{"compound": "Cs6H2Br3Cl", "space_group": "C2/m", "method": "r²SCAN+rVV10 shifted to the HSE06 gap", "energy at which direct absorption first reaches 1 per micrometre [eV]": 4.50, "computed blueshift of the absorption onset from the bandgap [eV]": 0.14, "energy at which direct absorption first reaches 10 per micrometre [eV]": 4.74, "direct absorption coefficient at 589 nm [per μm]": 0.00, "ideal solar conversion efficiency of a 0.5 micron thick PV cell without phonon-assisted absorption [%]": 0.0}
{"compound": "SrAu3Ga4", "space_group": "P4/mmm", "method": "r²SCAN", "second-order elastic constant C11 [GPa]": 115, "second-order elastic constant C12 [GPa]": 44.7, "second-order elastic constant C13 [GPa]": 72.5, "second-order elastic constant C33 [GPa]": 104, "second-order elastic constant C44 [GPa]": 26.0, "second-order elastic constant C66 [GPa]": 15.8}
{"compound": "La2YInO", "space_group": "P4/mmm", "method": "r²SCAN+rVV10", "colour parameter L*": 79, "CIE a*": 3, "CIELAB b*": 4, "chroma C*": 6}
{"compound": "CsBiHg2S4", "space_group": "I222", "method": "r²SCAN+rVV10", "electron mass parallel to the a-axis [mₑ]": 0.30, "electron effective mass along b [mₑ]": 0.54, "electron effective mass me* along the c direction [mₑ]": 1.5}
{"compound": "MnSbO2At", "space_group": "P2_1/m", "method": "r²SCAN+rVV10", "abs(m_spin) on Mn (SOC) [μ_B]": 4.03}
{"compound": "ZnMn3Cr8S16", "space_group": "R3m", "method": "r²SCAN", "hole effective mass mh* in the (001) plane [mₑ]": 0.90, "c-axis hole effective mass [mₑ]": 1.3}
{"compound": "YbFe2Si2", "space_group": "I4/mmm", "method": "r²SCAN", "compression modulus [GPa]": 104}
{"compound": "Ti3Mn4Si4", "space_group": "Immm", "method": "r²SCAN", "distance between the nearest manganese and silicon atoms [Å]": 2.32, "distance between the nearest titanium and silicon atoms [Å]": 2.62}
{"compound": "henmilite (Ca2Cu[B(OH)4]2(OH)4)", "space_group": "P-1", "method": "HSE", "computed lowest direct bandgap [eV]": 4.40}
{"compound": "KFeCr2O8", "space_group": "C2/m", "method": "r²SCAN+U", "Vzz at the Cr nucleus [×10²¹ V/m²]": 0.86, "EFG asymmetry parameter η at the Cr site": 0.55, "Cr quadrupolar coupling constant CQ (absolute value) [MHz]": 3.13, "max. NQR freq. (Cr) [MHz]": 1.64}
{"compound": "CaFeN3", "space_group": "Cmcm", "method": "r²SCAN", "net magnetization [μB/atom]": 0.00}
{"compound": "CaAuAl2", "space_group": "Cmcm", "method": "r²SCAN", "second-order elastic constant C44 [GPa]": 48.2, "second-order elastic constant C55 [GPa]": 76.4, "second-order elastic constant C66 [GPa]": 43.6}
{"compound": "ordered Ti3In0.5Ga0.5", "space_group": "P-6m2", "method": "r²SCAN", "wavelength of the dip in reflectivity [nm]": 410, "minimum reflectance of the dip [%]": 49}
{"compound": "ScNiCu4", "space_group": "F-43m", "method": "r²SCAN", "Vzz at the Sc nucleus [×10²¹ V/m²]": 0.00, "Vzz at the Ni nucleus [×10²¹ V/m²]": 0.00, "Vzz at the Cu nucleus [×10²¹ V/m²]": -2.92, "EFG asymmetry parameter η at the Cu site": 0.00, "Cu quadrupolar coupling constant CQ (absolute value) [MHz]": 15.5, "max. NQR freq. (Cu) [MHz]": 7.77}
{"compound": "C8H12MgN2O8", "space_group": "P21/c", "method": "r²SCAN + spin-orbit coupling", "band gap Eg including spin-orbit coupling (r2SCAN) [eV]": 4.56}
{"compound": "RbGdMnO3", "space_group": "Cmcm", "method": "r²SCAN+U", "net magnetization [μB/atom]": 0.00}
{"compound": "Zr4Al11Ge", "space_group": "Pmmm", "method": "r²SCAN", "second-order elastic constant C11 [GPa]": 214, "second-order elastic constant C12 [GPa]": 67.7, "second-order elastic constant C13 [GPa]": 58.6, "second-order elastic constant C22 [GPa]": 211, "second-order elastic constant C23 [GPa]": 51.7, "second-order elastic constant C33 [GPa]": 211}
{"compound": "RbKHfO3", "space_group": "C2/c", "method": "r²SCAN shifted to the HSE06 gap", "refractive index for 589 nm light polarised parallel to the a-axis": 1.70, "refractive index n for 589 nm light polarised normal to (001)": 1.75, "n (E ∥ b, λ = 589 nm)": 1.76}
{"compound": "Rb2PoAt6", "space_group": "I4/m", "method": "r²SCAN+rVV10", "Rb 4p PDOS per atom integrated over occupied states": 6.0, "DOS-weighted average of E − E_VBM over occupied Rb 4p states [eV]": -10.54, "Po 6p PDOS per atom integrated over occupied states": 3.3, "DOS-weighted average of E − E_VBM over occupied Po 6p states [eV]": -3.84, "At 6p PDOS per atom integrated over occupied states": 5.3, "DOS-weighted average of E − E_VBM over occupied At 6p states [eV]": -1.25}
{"compound": "SrTeSe2", "space_group": "Pmn21", "method": "r²SCAN + spin-orbit coupling", "valence-band spin splitting [meV]": 52, "spin splitting ΔCB [meV]": 120, "linear spin-splitting coefficient of the conduction band [eV Å]": 1.3}
{"compound": "NiCu4Zn3", "space_group": "Immm", "method": "r²SCAN", "electronic density of states at the Fermi level N(EF) [per eV per atom]": 0.25}
{"compound": "TaV5Mo2", "space_group": "I4/mmm", "method": "r²SCAN", "bare intraband plasma frequency ħω_p [eV]": 6.76, "lowest plasmon energy [eV]": 10.96, "localized surface plasmon resonance quality factor −ε1/ε2 at 633 nm": 0.02, "solar absorptance αs (opaque) [%]": 34, "VLT (10 nm film) [%]": 17, "width of the energy range where the principal components of Re ε differ in sign [eV]": 0.00}
{"compound": "NaTlCoCl4", "space_group": "P21/m", "method": "HSE", "highest Co on-site moment magnitude within atom-centered spheres [μ_B]": 2.58}
{"compound": "Y3IrIn", "space_group": "Fmmm", "method": "r²SCAN", "closest In–In contact distance [Å]": 2.72, "distance between the nearest yttrium and iridium atoms [Å]": 2.88}
{"compound": "NiMnNp2S5", "space_group": "Cmc2_1", "method": "r²SCAN", "resistivity × MFP, worst axis [×10⁻¹⁶ Ω m²]": 236, "charge-current spin polarization Pj [%]": 100}
{"compound": "chromium(III) telluride", "space_group": "P-31c", "method": "r²SCAN", "electronic density of states at the Fermi level N(EF) [per eV per atom]": 0.23}
{"compound": "K2[B(OH)3](C2O4)", "space_group": "Pnma", "method": "r²SCAN + spin-orbit coupling", "valence-band spin splitting [meV]": 0.00, "linear spin-splitting coefficient for holes [eV Å]": 0.00, "spin splitting ΔCB [meV]": 0.00, "linear spin-splitting coefficient of the conduction band [eV Å]": 0.00}
{"compound": "bismuth diselenide", "space_group": "C2/m", "method": "r²SCAN+rVV10", "shear modulus G [GPa]": 16.8, "Young's modulus E [GPa]": 42.8, "Poisson's coefficient ν": 0.28, "calculated density [g/cm³]": 7.27, "bulk modulus (K) [GPa]": 30.6, "universal anisotropy": 3.3}
{"compound": "PaOS", "space_group": "P4/nmm", "method": "r²SCAN", "distance between the nearest protactinium and oxygen atoms [Å]": 2.36, "distance between the nearest protactinium and sulfur atoms [Å]": 2.90}
{"compound": "Sr2CaPbSe4", "space_group": "P2/m", "method": "r²SCAN+rVV10", "electron effective mass along b [mₑ]": 0.34, "me* (2° from [101]) [mₑ]": 0.37, "me* (3° from [10−1]) [mₑ]": 0.96}
{"compound": "cesium tetrabromocuprate(II)", "space_group": "P4/mmm", "method": "r²SCAN+rVV10", "atomic volume [Å³/atom]": 41.1, "expt.": "Cs2CuBr4 (Pnma): volume = 37.52 Å³/atom (diffraction)"}
{"compound": "VP2H8Br6", "space_group": "I4/m", "method": "HSE", "computed energy gap [eV]": 1.76}